At the GGA-PBEsol level, Sc4O in Cmce shows a lattice constant a of 6.420 Å, a lattice constant b of 11.34 Å, a lattice constant c of 5.119 Å, a density of 3.491 g/cm³, a mean distance to the nearest neighbour of 2.213 Å and a shortest distance between two atoms of 2.213 Å.
At the r²SCAN level, cubic NiAg7 in Fm-3m, no. 225 shows a lattice constant a of 8.064 Å.
According to HSE, 9R perovskite barium metasilicate has a lattice constant a of 5.536 Å and a lattice constant c of 19.93 Å.
According to GGA-PBEsol, the Eu_La defect in rhombohedral BaLa2RuO6 in R-3, no. 148 (1 out of 8) has a lattice constant a of 6.230 Å, a lattice constant c of 13.81 Å, a mean distance from the doped site to its 6 nearest neighbours of 2.395 Å and a change in volume per atom of -0.490 %.
At the r²SCAN level, cubic Ra2FeTaO6 in Fm-3m, no. 225 (remark: not the ground state) shows a lattice constant a of 8.225 Å.
According to r²SCAN, the Hg_Ag defect (site 2 of 3) in hexagonal Ni2AgIn in P-6m2, no. 187 (1 out of 9) has a lattice constant a of 5.081 Å, a lattice constant c of 8.827 Å, a mean distance from the doped site to its 9 nearest neighbours of 2.779 Å and a change in volume per atom of 0.667 %.
According to HSE, Ca3TaN3 in Cmcm has a lattice constant a of 8.734 Å, a lattice constant b of 10.64 Å, a lattice constant c of 5.156 Å, a density of 4.759 g/cm³, a mean distance to the nearest neighbour of 2.156 Å and a shortest distance between two atoms of 1.933 Å.
According to r²SCAN, the Hf_La defect in trigonal LaPdZn in P31m, no. 157 (1 out of 9) has a lattice constant a of 7.429 Å, a lattice constant c of 3.999 Å, a mean distance from the doped site to its 11 nearest neighbours of 3.031 Å and a change in volume per atom of -2.510 %.
At the r²SCAN level, the Cr_Ta defect in cubic potassium tantalate in Pm-3m, no. 221 (with 25% chromium) shows a lattice constant a of 3.980 Å, a mean distance from the doped site to its 6 nearest neighbours of 1.939 Å and a change in volume per atom of -1.219 %.
At the r²SCAN level, the Hf_Sn defect in Ruddlesden-Popper barium orthostannate (1 out of 5) shows a lattice constant a of 4.156 Å, a lattice constant c of 13.36 Å, a mean distance from the doped site to its 6 nearest neighbours of 2.084 Å and a change in volume per atom of 0.249 %.
According to r²SCAN, the Ga_Si defect in orthorhombic Sc2Ni2Si in Immm, no. 71 (with 16.7% gallium) has a lattice constant a of 3.940 Å, a lattice constant b of 4.992 Å, a lattice constant c of 7.799 Å, a mean distance from the doped site to its 4 nearest neighbours of 2.410 Å and a change in volume per atom of 0.538 %.
According to r²SCAN, the B_C defect (site 2 of 2) in hexagonal Ta4AuC3 in P63/mmc, no. 194 (with 5.56% boron) has a lattice constant a of 3.139 Å, a lattice constant c of 24.32 Å, a mean distance from the doped site to its 6 nearest neighbours of 2.214 Å and a change in volume per atom of 0.329 %.
According to r²SCAN, the Mo_V defect (4-fold site) in triclinic MgV4O10 in P-1, no. 2 (1 out of 8) has a lattice constant a of 5.004 Å, a lattice constant b of 5.283 Å, a lattice constant c of 7.788 Å, a mean distance from the doped site to its 4 nearest neighbours of 1.771 Å and a change in volume per atom of 1.981 %.
At the r2SCAN+D3(BJ) level, the Bi_Te defect (site 3 of 3) in trigonal W2Mo2S5Te3 in P3m1, no. 156 (1 out of 9) shows a lattice constant a of 3.293 Å, a lattice constant c of 26.19 Å, a mean distance from the doped site to its 3 nearest neighbours of 2.914 Å and a change in volume per atom of 0.078 %.
At the r²SCAN level, the In_Mg defect (13-fold site) in tetragonal Mg3RhAg2 in P4/mmm, no. 123 (1 out of 12) shows a lattice constant a of 3.156 Å, a lattice constant c of 10.28 Å, a mean distance from the doped site to its 13 nearest neighbours of 2.929 Å and a change in volume per atom of 1.088 %.
According to r²SCAN, tetragonal FePt12In3 in P4/mmm, no. 123 has a lattice constant a of 3.989 Å and a lattice constant c of 15.89 Å.
According to GGA-PBEsol, the O_F defect (site 1 of 2) in rhombohedral Rb3SbF6 in R3, no. 146 (1 out of 24) has a lattice constant a of 6.744 Å, a lattice constant c of 15.73 Å, a mean distance from the doped site to its nearest neighbour of 1.900 Å and a change in volume per atom of -0.805 %.
At the r²SCAN level, orthorhombic BaPbHf2O6 in Amm2, no. 38 shows a lattice constant a of 8.310 Å, a lattice constant b of 5.872 Å and a lattice constant c of 5.927 Å.
At the GGA-PBEsol level, the Tl_In defect (site 2 of 2) in rhombohedral Gd3InO6 in R-3, no. 148 (1 out of 4) shows a lattice constant a of 9.646 Å, a lattice constant c of 11.13 Å, a mean distance from the doped site to its 6 nearest neighbours of 2.290 Å and a change in volume per atom of 0.813 %.
According to r²SCAN, tetragonal Sr2CaInN in P4/mmm, no. 123 has a lattice constant a of 5.324 Å and a lattice constant c of 4.879 Å.
According to r²SCAN, Ti substituting for Sc (8-fold site) in Sc4IrCoNi2 in R-3m (1 in 16) has a lattice constant a of 4.451 Å, a lattice constant c of 21.78 Å, a mean distance from the doped site to its 8 nearest neighbours of 2.634 Å and a change in volume per atom of -0.827 %.
According to r²SCAN, the Pb_Sn defect in stannite Cu2HgSnSe4 (1 out of 5) has a lattice constant a of 5.875 Å, a lattice constant c of 11.52 Å, a mean distance from the doped site to its 4 nearest neighbours of 2.717 Å and a change in volume per atom of 0.710 %.
At the r2SCAN+D3(BJ) level, trigonal Hf3ZrS5Te3 in P3m1, no. 156 shows a lattice constant a of 3.751 Å and a lattice constant c of 25.05 Å.
When LiIrF6 (R-3) is measured, a = 5.061, c = 13.626 Å (diffraction). At the r²SCAN level, rhombohedral LiIrF6 in R-3, no. 148 shows a lattice constant a of 4.984 Å, a lattice constant c of 13.61 Å, a density of 5.329 g/cm³, a mean distance to the nearest neighbour of 1.904 Å and a shortest distance between two atoms of 1.889 Å.